Simulation summary

Task: estimate the HSE06 result for NbPt4 [I4/m].
Answer: elastic tensor component C$_{33}$ 375.6 GPa, elastic tensor component C$_{44}$ 122.6 GPa, ν$_{VRH}$ 0.345, v$_{L}$ (polycrystal) 4.605 km/s, transverse elastic wave velocity in the polycrystal 2.241 km/s and θ$_{D}$ from elastic constants 300.9 K

Q: What does LDA give for Pt$_{2}$FeMg [P4/mmm, no. 123]?
A: The magnetic moment per atom is 0.85 Bohr magnetons per atom.

Task: estimate the PBEsol+DMFT result for VS$_{2}$ (vanadium disulfide) [R-3m, no. 166].
Answer: maximum dynamically screened moment of a d shell in the paramagnetic state 0.409 μ_B, largest instantaneous d-shell moment m$_{inst}$ 1.827 μ_B and mass enhancement factor 1.419

Q: What does r2SCAN give for ZnSr$_{2}$O$_{2}$I$_{2}$ [C2/m, no. 12]?
A: The cell volume per atom is 25.1 Å^3/atom.

Task: estimate the PBEsol result for Ir$_{3}$Ru$_{2}$NiSc$_{6}$ [C2/m, no. 12] (+3% strain along [010], no Poisson relaxation).
Answer: softest optical mode frequency at q = 0 (negative if unstable) 99.67 cm-1

Task: estimate the r²SCAN+D3(BJ)-ATM result for InCdRbCl$_{6}$ [P312, no. 149].
Answer: static relative permittivity 6.0

Q: What does PBEsol give for ordered In$_{0.6}$Al$_{0.4}$As$_{0.8}$Sb$_{0.2}$ [R3m, no. 160]?
A: The cell volume per atom is 27.2 Å^3/atom.

Q: What does HISS give for B2 MnPd [Pm-3m] (remark: not the ground state)?
A: The magnetic moment per atom is 2.44 Bohr magnetons per atom.

Task: estimate the r2SCAN result for chalcopyrite ZnGeSb$_{2}$.
Answer: cell volume per atom 28.5 Å^3/atom

Task: estimate the HSE06 result for Bi$_{3}$Sr$_{6}$IBr$_{2}$ [C2/m, no. 12] ((001) biaxial strain, ε = +1.5%).
Answer: a 8.590 Å, lattice parameter b 14.87 Å, c-axis lattice parameter 8.055 Å, ρ$_{calc}$ 4.972 g/cc, ⟨d$_{NN}$⟩ 3.353 Å and shortest Sr–neighbor distance in the first coordination shell 3.279 Å

Q: What does PET-OMAD-S (machine-learned potential) give for Sn$_{2}$CaS$_{3}$ [I4/mmm, no. 139]?
A: The arithmetic mean of the Voigt and Reuss shear moduli is 24.94 GPa, the Young's modulus (Voigt–Reuss–Hill average) is 65.49 GPa, the elastic tensor component C$_{11}$ is 96.79 GPa, the elastic tensor component C$_{12}$ is 61.53 GPa, the elastic tensor component C$_{13}$ is 17.38 GPa and the elastic tensor component C$_{33}$ is 139.7 GPa.

Q: What does PBEsol give for W$_{2}$TaTi$_{2}$N$_{5}$ [P3m1, no. 156]?
A: The elastic tensor component C$_{33}$ is 745.6 GPa, the elastic tensor component C$_{44}$ is 168.9 GPa, the ν$_{VRH}$ is 0.249, the v$_{L}$ (polycrystal) is 7.153 km/s, the transverse elastic wave velocity in the polycrystal is 4.135 km/s and the θ$_{D}$ from elastic constants is 635.0 K.

Q: What does r2SCAN give for AuRb$_{3}$SeS [R3c, no. 161] (using the K$_{3}$AuSeS cell parameters)?
A: The softest optical mode frequency at q = 0 (negative if unstable) is 43.86 cm-1, the mean electronic dielectric constant ε$_{∞}$ is 3.548, the n$_{avg}$ (long-wavelength limit, mean over directions) is 1.884 and the birefringence Δn (n$_{e}$ − n$_{o}$) is 0.316.

Task: estimate the PBEsol result for RhTi$_{4}$ [R-3m, no. 166] (remark: doubtful).
Answer: c-axis unscreened plasma energy 3.116 eV

Task: estimate the r2SCAN result for InCsTe [P3m1, no. 156].
Answer: static relative permittivity 10.5

Q: What does PET-OMAD-S (machine-learned potential) give for ordered Ga$_{0.5}$Al$_{0.5}$As$_{0.75}$Sb$_{0.25}$ [C2, no. 5]?
A: The softest optical mode frequency at q = 0 (negative if unstable) is 73.85 cm-1.

Task: estimate the SCAN0 result for Zn$_{3}$Sn$_{3}$Te$_{5}$Se [Cm, no. 8].
Answer: computed energy gap 1.22 eV

Q: What does r²SCAN+SOC give for AlB2-type chromium diboride [P6/mmm, no. 191] ((11-20) biaxial strain, ε = +1.5%)?
A: The N(E) within ~0.2 eV of E$_{F}$ is 0.383 states/eV per atom, the largest local spin magnetic moment μ$_{spin}$ is 2.235 μ_B and the maximum absolute local orbital moment is 0.011 μ_B.
Measurements on unstrained CrB2 (hexagonal C32 (AlB2-type), P6/mmm) find an ordered moment of 0.5 μB (single crystal, for Cr, neutron scattering).

Q: What does MACE-MPA-0 (machine-learned potential) give for Ni$_{4}$AgZr [F-43m, no. 216]?
A: The formation enthalpy is -0.32 eV atom⁻¹.

Q: What does PBEsol give for In5SnBi3Te [P1]?
A: The arithmetic mean of the Voigt and Reuss shear moduli is 14.66 GPa, the Young's modulus (Voigt–Reuss–Hill average) is 38.65 GPa, the highest Γ-point phonon frequency of the simulation cell is 176.3 cm-1, the ν$_{VRH}$ is 0.318, the v$_{L}$ (polycrystal) is 2.912 km/s and the transverse elastic wave velocity in the polycrystal is 1.504 km/s.

Q: What does HSE06 give for Ag$_{4}$Rh [I4/m, no. 87] (+2.4% strain along [001], no Poisson relaxation)?
A: The N(E) within ~0.2 eV of E$_{F}$ is 0.308 states/eV per atom, the elastic strain energy is 4.158 meV per atom and the applied uniaxial stress (σ > 0 for tension) is 3.128 GPa.

Task: estimate the TASK result for KTaF$_{6}$ (potassium hexafluorotantalate) [R-3m, no. 166].
Answer: computed energy gap 7.69 eV

Q: What does r2SCAN give for PbGe [P6$_{3}$mc, no. 186]?
A: The ρ$_{calc}$ is 7.286 g/cc, the ⟨d$_{NN}$⟩ is 2.739 Å, the a is 4.480 Å, the c-axis lattice parameter is 14.68 Å and the average distance from the Pb site to its 4 nearest neighbors is 2.746 Å.

Q: What does BLYP give for Ru$_{6}$AlNb$_{2}$Ti$_{3}$ [C2/m, no. 12]?
A: The N(E) within ~0.4 eV of E$_{F}$ is 0.579 states/eV per atom.

Q: What does r2SCAN give for PdZr$_{6}$Si$_{2}$ [P-62m, no. 189]?
A: The intrinsic resistivity at 300 K is 79.4 micro-ohm cm.

Q: What does r2SCAN give for ordered Ba$_{0.5}$Ca$_{0.5}$InN [Imma, no. 74]?
A: The ρ$_{calc}$ is 5.654 g/cc, the ⟨d$_{NN}$⟩ is 2.226 Å, the a is 5.428 Å, the lattice parameter b is 5.684 Å, the c-axis lattice parameter is 16.56 Å and the average distance from the Ca site to its 5 nearest neighbors is 2.708 Å.

Q: What does rVV10 give for GaHgSSe [R3m, no. 160]?
A: The N(E) within ~0.2 eV of E$_{F}$ is 0.626 states/eV per atom.

Q: What does r2SCAN give for tetragonal germanium dioxide (under +3.6% shear between [001] and [100]) (remark: without LO-TO splitting)?
A: The maximum zone-center phonon frequency (no LO-TO splitting) is 856 cm-1.
Experiment gives unstrained GeO2 (rutile, P42/mnm) a highest zone-centre phonon of 870 cm⁻¹ (B2g Raman).

Q: What does PBEsol give for LiMgCuSn [F-43m]?
A: The computed energy gap is 0.00 eV.

Task: estimate the HISS result for ordered Ba$_{0.25}$Sr$_{0.75}$O [Pm-3m, no. 221].
Answer: cell volume per atom 18.1 Å^3/atom

Q: What does PET-OMAD-S (machine-learned potential) give for ZrTi$_{2}$Mg$_{2}$ [I4/mmm, no. 139] (remark: doubtful: it relaxed to a cell whose proportions differ from the given one's by over 8%)?
A: The formation enthalpy is 0.10 eV atom⁻¹.

Q: What does r2SCAN give for ordered KCsS$_{0.5}$Se$_{0.5}$ [P4mm, no. 99]?
A: The computed energy gap is 2.28 eV.